[HSE06@PBE] ordered Al0.75Ga0.25P (Cm), +3.6% uniaxial strain along [010], other dimensions held: computed smallest direct gap = 2.183 eV
[WC] YScAl2N4 (R-3m): computed smallest direct gap = 1.511 eV
[DFT (PBEsol)] InAl2N3 (Cmc2_1), on the lattice of YAl2N3: computed smallest direct gap = 1.842 eV
[DFT (PBEsol)] ordered Ti0.5Zr0.5O2 (P-4m2), at 3 GPa: computed smallest direct gap = 2.454 eV [experiment: Ti0.5Zr0.5O2 (alloy, Pbcn) at ambient pressure: band gap 3.65 eV (diffuse reflectance at room temperature)]
[GW (G₀W₀@PBE)] Na3OI (Pm-3m), +1.2% biaxial strain in the (001) plane: computed smallest direct gap = 3.118 eV
[r2SCAN+rVV10] monoclinic BaBiO3 (C2/m), +2.25% shear strain between [010] and [001] (remark: doubtful: the gap is so narrow that the bands may be crossed or inverted): computed smallest direct gap = 1.018 eV
[DFT-LDA] ordered Sn0.5Ge0.5Se, freestanding sheet, +1.2% biaxial strain in its plane: computed smallest direct gap = 0.928 eV
[r2SCAN meta-GGA] wurtzite AlP: computed smallest direct gap = 2.909 eV [experiment: AlP (F-43m): smallest direct gap 3.6 eV (298 K)]
[HSE06@PBE] Ge2SnN4 (Pm): computed smallest direct gap = 2.424 eV
[r2SCAN+rVV10] Pb3ZrTi2O9 (Cmm2), at 2.5 GPa: computed smallest direct gap = 2.890 eV
[HSE06@PBE] RbAlO2 (Fd-3m), +1.6% biaxial strain in the (111) plane: computed smallest direct gap = 4.895 eV
[HSE06@PBE] anatase-type ZrO2 (I4_1/amd): computed smallest direct gap = 6.122 eV [experiment: ZrO2 (monoclinic, P21/c): smallest direct gap 5.3 eV (electron energy loss spectroscopy)]